Computed values

According to PET-OMat-S (machine-learned potential), HfMo₂N₃ (hafnium molybdenum nitride) in P6₃/mmc has a formation energy from the elements of -0.75 eV atom⁻¹. According to CHGNet 0.3.0 (machine-learned potential), KRbPt₂O₃ (potassium rubidium platinum oxide) in R-3m (remark: without LO-TO splitting) has a top zone-centre optical mode of 705 cm-1. At the vdW-DF-cx level, Mg₂CdZn₃O₆ (magnesium cadmium zinc oxide) in Cm (-0.75% uniaxial strain along [001]) shows an atomic volume of 12.8 Å^3/atom. At the DFT-LDA level, ordered Ge₀.₂Si₀.₈C in I-4m2 shows a harmonic mean of the directional hole effective masses of 0.486 m0. According to PET-MAD-S 1.6 (machine-learned potential), HfMn2 in P63/mmc (+2% biaxial strain in the (11-20) plane, other dimensions held) has a strain-induced change in total energy of 11.47 meV/atom and a mean biaxial stress (tension positive) of 6.609 GPa. As measured, SiO2 (P42/mnm) at ambient pressure has an optical gap of 8.75 eV (single crystal, 290 K, optical absorption threshold). At the TPSS level, SiO2 in P6222 (at 10 GPa) shows a calculated direct gap Eg,dir of 6.343 eV. At the PET-OMat-S (machine-learned potential) level, Y₄InN₅ (yttrium indium nitride) in Immm shows an atomic volume of 14.4 Å^3/atom. According to DFT (PBEsol), ZnTe (zinc telluride) (+0.5% biaxial strain in the (001) plane) has a strain-induced change in total energy of 0.175 meV/atom and a mean biaxial stress (tension positive) of 0.332 GPa. In the lab, CuI (F-43m) shows a band gap of 3.1 eV (γ, direct). According to HSE06 hybrid DFT, gamma-copper monoiodide has a calculated bandgap of 2.64 eV. According to DFT (PBE), YLaSi₂O₇ in C2 has a wavenumber of the lowest-lying optical phonon at the Brillouin zone centre (negative if imaginary) of 63.53 cm-1. According to HSE06@PBE, YLaAl₂O₆ (yttrium lanthanum aluminum oxide) in P-3m1 has a calculated bandgap of 5.03 eV. At the PET-MAD-S 1.6 (machine-learned potential) level, Zn₅SSe₂Te₂ in R3m (+2.4% uniaxial strain along [11-20]) shows a strain-induced change in total energy of 3.013 meV/atom and a uniaxial stress (tension positive) of 1.673 GPa. At the PBE+U level, GdOsB4 in Pbam shows a total magnetic moment per atom of 1.17 μ_B/atom. At the PET-OMat-S (machine-learned potential) level, GaScO₃ (gallium scandium oxide) in R-3 shows an atomic volume of 11.0 Å^3/atom. According to PBE+U, LiCrSiO₄ in Pnma has a largest local magnetic moment (spin contribution) of 2.950 μB. At the DFT (PBEsol) level, Cs₂Tl₂BrCl₅ in I4mm (-2.4% uniaxial strain along [100]) (remark: doubtful) shows a harmonic mean of the directional hole effective masses of 0.558 m0. According to MACE-MPA-0 (machine-learned potential), Ba₃HfZr₂O₉ (barium hafnium zirconium oxide) in Cmmm has a B0 of 153 GPa. According to DFT (PBEsol), Mo2CoNi in P4/mmm (remark: doubtful) has an atomic volume of 12.8 Å^3/atom. According to PBE0@PBE, ordered Ge₀.₁₈₇₅Si₀.₈₁₂₅ in Pm (-0.75% biaxial strain in the (001) plane) (remark: doubtful: the k-points may have missed a band edge, or a crossing of bands) has a calculated bandgap of 1.75 eV. At the DFT (PBE) level, MgZn₆O₇ (magnesium zinc oxide) in C2/m shows a D_calc of 6.222 g cm⁻³, an average distance from each atom to its closest neighbor of 2.148 Å, a lattice constant a of 10.13 Å, a b-axis length of 3.057 Å, a c lattice constant of 9.161 Å and a lattice parameter β (conventional cell) of 95.75 degrees. According to DFT (PBEsol), Ni4TiSiO8 in F-43m (+1.6% uniaxial strain along [001]) has a total magnetic moment per atom of 0.57 μ_B/atom. In experiments on NiCO3 (R-3c), the ordered moment is 1.9 μB (for Ni, at 4.5 K, by neutron diffraction, on a powder). At the DFT (PBE) level, calcite-type nickelous carbonate (-0.5% biaxial strain in the (0001) plane) shows a largest local magnetic moment (spin contribution) of 1.581 μB, a strain-induced change in total energy of 0.540 meV/atom and a mean biaxial stress (tension positive) of -1.473 GPa. Experimentally, unstrained BaZr0.5Sn0.5O3 (alloy, Pm-3m) has a band gap of 4.2 eV (UV-vis diffuse reflectance at room temperature). According to HSE06@PBE, Ba2ZrSnO6 in P4/mmm (-0.5% biaxial strain in the (001) plane) has a calculated bandgap of 4.01 eV. At the r2SCAN meta-GGA level, calcium-ferrite-type CaCo₂O₄ (+1% uniaxial strain along [100], other dimensions held) shows a strain-induced change in total energy of 0.865 meV/atom and a uniaxial stress (tension positive) of 3.453 GPa.